How well do first-principles methods describe Pb2UO2(TeO3)3 (P21/c)?

### Density
| source | value | notes |
|---|---|---|
| r2SCAN | 7.27 g/cm³ | calculated |
| lab | 7.42 g/cm³ | monoclinic, calculated from X-ray cell |

### Volume
| source | value | notes |
|---|---|---|
| r2SCAN | 16.27 Å³/atom | calculated |
| lab | 15.95 Å³/atom | diffraction |